DFT results

In the lab, ZrNBr (R-3m) shows a = 3.64, c = 29.27 Å (single crystal, single-crystal X-ray diffraction). Calculations on ZrNBr (R-3m) with r2SCAN+D3(BJ) yield a cell length a of 3.641 Å, a c-axis lattice parameter of 29.28 Å, a density ρ of 5.487 g/cm³ and a mean nearest-neighbour (NN) spacing of 2.392 Å.

With r2SCAN, we obtain for PbTi2GeO6 (#225) (at 8 GPa) a cell length a of 7.703 Å, a density ρ of 6.852 g/cm³ and a mean nearest-neighbour (NN) spacing of 2.085 Å.

Calculations on Ti4Mn3Pd (P4/mmm) (-1.6% uniaxial strain along [110]) with r2SCAN (remark: doubtful) yield a cell length a of 4.274 Å, a c-axis lattice parameter of 6.113 Å, a density ρ of 6.881 g/cm³, a mean nearest-neighbour (NN) spacing of 2.605 Å and an average transverse strain of 0.385 %.

With HSE06, we obtain for Cs4Rb4ZnHgBi4 (C2/m) a cell length a of 21.56 Å, a b lattice parameter of 6.477 Å, a c-axis lattice parameter of 11.23 Å, a density ρ of 4.252 g/cm³, a mean nearest-neighbour (NN) spacing of 3.379 Å and a β angle of the conventional unit cell of 100.1 deg.

With r2SCAN+D3(BJ), we obtain for NbW3S3Se5 (P3m1) a cell length a of 3.291 Å, a c-axis lattice parameter of 25.36 Å, a density ρ of 7.923 g/cm³, a mean nearest-neighbour (NN) spacing of 2.494 Å, a smallest first-neighbour distance of selenium of 2.527 Å and a distance from Se to its farthest first-shell neighbor of 2.538 Å.

When unstrained Cu3Al (DO_3, Fm-3m) is measured, a = 5.84 Å. With r2SCAN, we obtain for β1-Cu3Al (#225) (-0.5% uniaxial strain along [111]) a cell length a of 5.778 Å, a density ρ of 7.493 g/cm³, a mean nearest-neighbour (NN) spacing of 2.492 Å, a smallest first-neighbour distance of copper of 2.492 Å, a distance from Cu to its farthest first-shell neighbor of 2.505 Å and an average transverse strain of 0.081 %.

As measured, CuV2O6 (P-1) has a = 3.543 Å (diffraction, on the paper's own axes). Calculations on CuV2O6 (copper metavanadate) (#2) with HSE06 yield a cell length a of 3.597 Å, a b lattice parameter of 5.067 Å, a c-axis lattice parameter of 6.792 Å, a density ρ of 3.671 g/cm³, a mean nearest-neighbour (NN) spacing of 1.718 Å and a smallest first-neighbour distance of oxygen of 1.629 Å.

With PBEsol, we obtain for cadmium gadolinium oxide (CdGd3O) (#166) (-1% uniaxial strain along [0001]) a cell length a of 6.755 Å, a c-axis lattice parameter of 8.216 Å, a density ρ of 9.209 g/cm³, a mean nearest-neighbour (NN) spacing of 2.579 Å, a smallest first-neighbour distance of cadmium of 3.362 Å and a distance from Cd to its farthest first-shell neighbor of 3.377 Å.

Calculations on intermetallic CrPd2 (#11) (+1.2% biaxial strain in the (001) plane) with PBEsol yield a cell length a of 3.805 Å, a b lattice parameter of 3.954 Å, a c-axis lattice parameter of 5.964 Å, a density ρ of 10.34 g/cm³, a mean nearest-neighbour (NN) spacing of 2.641 Å and a smallest first-neighbour distance of palladium of 2.637 Å.

Calculations on intermetallic TiMn2Fe5 (#139) (-3% biaxial strain in the (001) plane) with r2SCAN (remark: doubtful) yield a cell length a of 3.471 Å, a c-axis lattice parameter of 16.68 Å, a density ρ of 7.220 g/cm³, a mean nearest-neighbour (NN) spacing of 2.455 Å, a smallest first-neighbour distance of manganese of 2.457 Å and a distance from Mn to its farthest first-shell neighbor of 2.742 Å.

Calculations on In2Ga5PSb6 (#160) (at 1.5 GPa) with r2SCAN yield a cell length a of 4.317 Å, a c-axis lattice parameter of 74.40 Å, a density ρ of 5.559 g/cm³, a mean nearest-neighbour (NN) spacing of 2.608 Å, a smallest first-neighbour distance of antimony of 2.625 Å and a distance from Sb to its farthest first-shell neighbor of 2.794 Å.

With PBEsol, we obtain for Al2PAs (Pmn21) (+1.2% uniaxial strain along [010]) a cell length a of 3.921 Å, a b lattice parameter of 13.78 Å, a c-axis lattice parameter of 6.446 Å, a density ρ of 3.048 g/cm³, a mean nearest-neighbour (NN) spacing of 2.397 Å and a smallest first-neighbour distance of arsenic of 2.441 Å.

Calculations on intermetallic TaMo7 (#123) (-0.8% uniaxial strain along [110]) with r2SCAN yield a cell length a of 4.467 Å, a c-axis lattice parameter of 6.367 Å, a density ρ of 11.14 g/cm³, a mean nearest-neighbour (NN) spacing of 2.737 Å, a smallest first-neighbour distance of molybdenum of 2.731 Å and a distance from Mo to its farthest first-shell neighbor of 2.754 Å.

Calculations on sodium strontium lanthanum bromide (NaSrLaBr6) (#143) with HSE06 yield a cell length a of 8.081 Å, a c-axis lattice parameter of 4.692 Å, a density ρ of 4.561 g/cm³ and a mean nearest-neighbour (NN) spacing of 3.089 Å.

As measured, C5H5BO4 (P21/c) has a = 3.66, b = 14.252, c = 11.447 Å (100 K, on the paper's own axes). Calculations on C5H5BO4 (#14) (-2.4% biaxial strain in the (001) plane) with r2SCAN+D3(BJ) yield a cell length a of 3.521 Å, a b lattice parameter of 13.84 Å, a c-axis lattice parameter of 11.38 Å, a density ρ of 1.688 g/cm³, a mean nearest-neighbour (NN) spacing of 1.142 Å and a smallest first-neighbour distance of boron of 1.353 Å.

Calculations on LaLuAl2O6 (Imm2) with PBEsol yield a cell length a of 5.282 Å, a b lattice parameter of 7.455 Å, a c-axis lattice parameter of 5.287 Å, a density ρ of 7.399 g/cm³ and a mean nearest-neighbour (NN) spacing of 1.973 Å.

When MgTi2O5 (Cmcm) is measured, a = 3.745, b = 9.749, c = 9.991 Å (powder XRD, on the paper's own axes) and the density is 3.58 g/cm³. Calculations on karrooite (magnesium dititanate) (#63) with HSE06 yield a cell length a of 3.719 Å, a b lattice parameter of 9.706 Å, a c-axis lattice parameter of 10.00 Å, a density ρ of 3.679 g/cm³ and a mean nearest-neighbour (NN) spacing of 1.881 Å.

Calculations on Zr3Pd2NiAl3 (P-62m) (+0.5% uniaxial strain along [11-20]) with r2SCAN yield a cell length a of 7.091 Å, a c-axis lattice parameter of 3.524 Å, a density ρ of 6.757 g/cm³, a mean nearest-neighbour (NN) spacing of 2.637 Å, a smallest first-neighbour distance of nickel of 2.463 Å and a distance from Ni to its farthest first-shell neighbor of 2.467 Å.

With r2SCAN, we obtain for ScIn2SiO2 (#15) (at 1 GPa) a cell length a of 6.183 Å, a b lattice parameter of 12.67 Å, a c-axis lattice parameter of 5.938 Å, a density ρ of 5.275 g/cm³, a mean nearest-neighbour (NN) spacing of 2.256 Å and an average distance from the O site to its 6 nearest neighbors of 2.500 Å.

Calculations on Pd2Pt2Al (I4/mmm) with r2SCAN yield a cell length a of 2.833 Å, a c-axis lattice parameter of 18.33 Å, a density ρ of 14.23 g/cm³, a mean nearest-neighbour (NN) spacing of 2.646 Å, a smallest first-neighbour distance of palladium of 2.555 Å and a distance from Pd to its farthest first-shell neighbor of 2.852 Å.

In experiments on C4Cl6Ge2O4Ru (P21/c), b = 10.025 Å (X-ray diffraction, on the paper's own axes). With HSE06+D3, we obtain for C4Cl6Ge2O4Ru (#14) (at 2 GPa) a cell length a of 8.063 Å, a b lattice parameter of 9.698 Å, a c-axis lattice parameter of 11.16 Å, a density ρ of 2.828 g/cm³, a mean nearest-neighbour (NN) spacing of 1.661 Å and a smallest first-neighbour distance of oxygen of 1.130 Å.

With PBEsol, we obtain for intermetallic HfMnCoPt (#47) (-0.5% biaxial strain in the (001) plane) a cell length a of 3.642 Å, a b lattice parameter of 3.848 Å, a c-axis lattice parameter of 4.066 Å, a density ρ of 14.20 g/cm³, a mean nearest-neighbour (NN) spacing of 2.649 Å and a smallest first-neighbour distance of manganese of 2.649 Å.

Calculations on C20H20S2 (#2) with r2SCAN+D3(BJ) yield a cell length a of 4.560 Å, a b lattice parameter of 7.320 Å, a c-axis lattice parameter of 12.27 Å, a density ρ of 1.365 g/cm³, a mean nearest-neighbour (NN) spacing of 1.177 Å and a smallest first-neighbour distance of hydrogen of 1.083 Å.

With PBEsol, we obtain for intermetallic Ir5CoAl4 (#123) (-1% biaxial strain in the (001) plane) a cell length a of 2.941 Å, a c-axis lattice parameter of 15.18 Å, a density ρ of 14.26 g/cm³, a mean nearest-neighbour (NN) spacing of 2.555 Å, a smallest first-neighbour distance of aluminum of 2.534 Å and a distance from Al to its farthest first-shell neighbor of 3.063 Å.